Computed values

Calculations on Pd4Si (Cmmm, no. 65) with TM yield a density of states within about 0.2 eV of the Fermi level of 0.425 states/eV per atom.

Calculations on Hf2Mo3Pt (R-3m, no. 166) with HSEsol yield a calculated band gap of 0.00 eV.

With GGA-PBEsol, we obtain for ordered W0.5Mo0.5SiC2 (P3m1, no. 156) a lattice constant a of 3.088 Å, a lattice constant c of 11.02 Å, a density of 7.005 g/cm³ and a mean distance to the nearest neighbour of 1.917 Å.

With r²SCAN, we obtain for ordered CsAsTe0.5S0.5Se2 (P1, no. 1) a volume of 36.4 Å³ per atom.

Calculations on Nb3CrC4 (Pm-3m) with HSE yield a calculated band gap of 0.00 eV.

With HSE, we obtain for Ca2Ir3As (R-3m) a calculated band gap of 0.00 eV.

With GGA-PBEsol, we obtain for NaGeSb (P63mc) a lowest optical phonon at the zone centre (negative if imaginary) of 32.00 cm⁻¹.

Calculations on CoRh4Al5 (P4/m, no. 83) with r²SCAN yield a volume of 12.8 Å³ per atom.

With optB88-vdW, we obtain for CaPbS2 (C2/m, no. 12) a calculated band gap of 1.92 eV.

Calculations on Ca2CdS3 (Immm, no. 71) with r²SCAN (remark: doubtful) yield a mean electronic relative permittivity of 5.579 and a long-wavelength refractive index (mean over directions) of 2.362.

With EV93, we obtain for Ag2TeI4 (I4/m, no. 87) a mean electronic relative permittivity of 5.894 and a long-wavelength refractive index (mean over directions) of 2.428.

With rev-vdW-DF2, we obtain for ZrTaAg (P4/nmm, no. 129) a density of states within about 0.2 eV of the Fermi level of 0.885 states/eV per atom.

Calculations on CsCdTlCl6 (P312, no. 149) with HSE yield a calculated band gap of 3.75 eV.

With GGA-PBEsol, we obtain for Ti2NbZn (Fm-3m) a density of states within about 0.2 eV of the Fermi level of 1.022 states/eV per atom, a mean Fermi velocity of 2.868 10⁵ m/s, a shear modulus (Hill average) of 39.70 GPa, a Young's modulus (Hill average) of 108.6 GPa, an elastic constant C11 of 164.3 GPa and an elastic constant C12 of 122.9 GPa.

Calculations on Ta6AgAu3 (Amm2, no. 38) with PET-OMAD-S (machine-learned potential) yield an energy of formation of -0.11 eV per atom.

Calculations on PdRhIn2 (Fm-3m) with PET-OMat-S (machine-learned potential) yield a volume of 17.5 Å³ per atom.

Calculations on ordered Ba0.5Ca0.5RhGe (P4mm, no. 99) with r²SCAN yield a resistivity at 300 K of 43.8 μΩ cm.

Calculations on Zr7TiC2N2 (Imm2) with LAK yield a density of states within about 0.4 eV of the Fermi level of 0.533 states/eV per atom.

With HSE12s, we obtain for HfInSn (Cmcm, no. 63) a volume of 22.3 Å³ per atom.

With HSE, we obtain for ZnHg3SSe2Te (Pmm2) a volume of 28.0 Å³ per atom.

With HSE06+D3, we obtain for PdSe2Br2Cl4 (P-1, no. 2) (P = 4 GPa) a calculated smallest direct gap of 2.877 eV.

With rVV10, we obtain for TaVB4 (P6/mmm, no. 191) a volume of 8.6 Å³ per atom.

Calculations on Zr2SSeTe2 (R3m) with rVV10 yield a volume of 27.9 Å³ per atom.

Calculations on TlCdRhCl6 (P312, no. 149) with HSE (remark: without LO-TO splitting) yield a top optical phonon of 317 cm⁻¹.

Calculations on La2CuZnSi2 (P-6m2, no. 187) with r²SCAN yield a density of states within about 0.2 eV of the Fermi level of 0.739 states/eV per atom, a Drude plasma energy (mean over directions) of 2.665 eV, a Drude plasma energy (in the basal plane) of 3.207 eV, a resistivity times mean free path, ρλ (mean over directions) of 20.57 10⁻¹⁶ Ω m² and a resistivity times mean free path, ρλ (in the basal plane) of 14.54 10⁻¹⁶ Ω m².

Calculations on AgB (R-3m, no. 166) with r²SCAN yield a resistivity times mean free path, ρλ (along c) of 16.58 10⁻¹⁶ Ω m².

Calculations on Ga3AlN3As (P3m1) (+3.6% shear strain between [1-100] and [11-20]) with HSE (remark: doubtful) yield an energy relative to the unstrained cell of 4.845 meV/atom.

With SG4, we obtain for ZrPtGeSi (Pmn2_1, no. 31) a density of states within about 0.2 eV of the Fermi level of 0.258 states/eV per atom.

With HSE, we obtain for MoSi2-type Au2Al (I4/mmm) (+0.8% uniaxial strain along [110]) a lowest optical phonon at the zone centre (negative if imaginary) of 83.30 cm⁻¹.

Calculations on MgB2C2 (Pnnm, no. 58) (sheared by +1.8% between the [010] and [001] axes) with SCAN0 yield a calculated smallest direct gap of 3.512 eV.

Calculations on orthorhombic caesium lead bromide (Pnma, no. 62) (+0.8% [010] uniaxial strain) with r²SCAN yield a lattice constant a of 9.809 Å, a lattice constant b of 4.648 Å, a lattice constant c of 16.92 Å, a density of 4.994 g/cm³, a mean distance to the nearest neighbour of 3.119 Å and a shortest distance from Cs to its first shell of neighbours of 3.706 Å. In experiments on CsPbBr3 (Pnma), a = 8.255, b = 11.759, c = 8.207 Å (diffraction, on the paper's own axes). In experiments on unstrained CsPbBr3 (orthorhombic, Pnma), the density is 4.86 g/cm³.

With r2SCAN+D3(BJ), we obtain for YClBr2 (C2/m) (+2.25% biaxial strain in the (001) plane, other dimensions held) (remark: without LO-TO splitting) a top optical phonon of 258 cm⁻¹.